Simulation summary

We ran RPBE on L10 NiFe in P4/mmm and found that its magnetization M is 1.70 μB/atom. Measurements on Fe0.5Ni0.5 (alloy, Fm-3m) find a saturation moment per atom of 1.65 μB (magnetisation).
We ran DFT-PBEsol on GeO2 in P63/mmc and found that its atomic volume is 20.8 Å³ per atom. In the lab, GeO2 (P42/mnm) shows a volume of 9.21 Å³/atom (diffraction).
When Pb2SnI6 in P3m1 (+4.5% biaxial strain in the (0001) plane, other dimensions held) is calculated with rev-vdW-DF2, the CBM effective mass is 0.41 m0.
We ran PBE+D3(BJ) on HgZnS2 in P3m1 (+1% biaxial strain in the (10-10) plane) and found that its atomic volume is 23.0 Å³ per atom.
When MoZrTi2Si4 in Pmmm is calculated with PET-MAD-S 1.6 (machine-learned potential), the atomic volume is 15.4 Å³ per atom.
When MnFePd3Ni3 in P4mm (-1% (001) biaxial strain) is calculated with DFT-PBEsol, the atomic volume is 12.4 Å³ per atom.
When Co3PdSi4 in R3 (+1.5% axial strain in the [0001] direction) is calculated with DFT-r2SCAN, the atomic volume is 11.5 Å³ per atom.
When 3C-SiC in F-43m (biaxially strained by +1% in the (111) plane, cell otherwise fixed) is calculated with Tersoff (force field), the strain energy is 3.808 meV per atom and the mean biaxial stress (tension positive) is 5.920 GPa.
We ran DFT-PBE on MnNiO2 in I41/amd and found that its mass density is 6.008 g cm⁻³, its ⟨d_NN⟩ is 2.112 angstrom, its unit cell dimension a is 4.358 angstrom, its unit-cell parameter c is 8.478 angstrom and its Ni-site bond length averaged over the 6 nearest neighbours is 2.154 angstrom.
When Mg5SnO6 in C2/m is calculated with SevenNet-0 (machine-learned potential), the lowest Γ-point phonon frequency excluding acoustic modes (imaginary reported as negative) is -33.42 cm⁻¹.
When Mo4SSeTe6 in Pm (-0.5% axial strain in the [010] direction) is calculated with PBE+D3(BJ), the computed band gap is 0.33 eV.
We ran PET-MAD-S 1.6 (machine-learned potential) on Sn5GeC4 in Imm2 (remark: without LO-TO splitting) and found that its top zone-centre optical mode is 613 cm⁻¹.